[PBE0] CaHfBr₆ (space group P3̄1m): theoretical E_gap = 4.77 eV
[r2SCAN] Sc₂InAl₂ (space group P4/mbm): theoretical E_gap = 0.00 eV
[r2SCANh] K₂TeO₃ (potassium tellurate(IV)) (space group P3̄): volume = 20.0 Å3/atom [lab value: volume = 20.11 Å³/atom (diffraction)]
[r2SCAN+rVV10] HgAsP (space group R3m): compression modulus = 30 GPa
[HSE06] AgHg₂InSe₄ (space group I4̄2m): theoretical min. direct gap = 0.36 eV, theoretical electronic band gap E_g with SOC included = 0.27 eV
[HSEsol] ordered Mg₀.₅Cd₀.₅S (space group I4̄2d): theoretical E_gap = 3.17 eV
[r2SCAN] Ba₄Ti₃O₁₀ (space group Fmm2): volume = 14.0 Å3/atom
[r2SCAN] Gd3Al5O12 (space group Ia-3d): compression modulus = 185 GPa
[HSE06] MgTiN₂ (space group P2/c): volume = 9.7 Å3/atom
[r2SCAN+rVV10] BaLa₂PdO₅ (space group P4/mbm): total magnetic moment per atom = 0.00 Bohr magnetons per atom
[r2SCAN] ordered SnTe₀.₂₅S₀.₇₅ (space group Pm): λ (r2SCAN, electron doping of 0.05 e/atom) = 0.65, ω_log (r2SCAN, electron doping of 0.05 e/atom) = 8.8 meV, T_c (anisotropic, r2SCAN, 0.05 e⁻/atom doping) = 2.8 K, r2SCAN superconducting transition temperature at a doping of 0.05 electrons per atom = 2.7 K
[r2SCAN] Li₇TaO₆ (space group P1), temperature: 300: c-axis κ_lat at 300 K from first-principles Boltzmann transport (r²SCAN) = 3.42 W/m·K
[HSE06] ordered CdSe₀.₂S₀.₈ (space group Cmc2₁): theoretical E_gap = 2.07 eV
[r2SCANh] LuTa₇O₁₉ (space group P6̄c2): theoretical min. direct gap = 4.70 eV, theoretical electronic band gap E_g with SOC included = 4.48 eV, ρ = 8.81 g cm⁻³, energy above the convex hull of competing phases = 2 meV/atom
[r2SCAN] LuFe₂ScO₆ (space group P3): maximum atomic magnetic moment μ_max = 3.71 μB, saturation magnetisation μ_0M_s = 0.00 T, energetic preference for ferromagnetism over the lowest-lying alternative ordering = -239 meV per magnetic atom [lab value: LuFe2ScO6 (alloy, P63cm): ordered moment = 3.5 μB (for Fe, 5 K, neutron powder diffraction)]
[r2SCAN, with HSE06's ε∞] SrMnTeO6 (space group P312): static relative permittivity = 10.3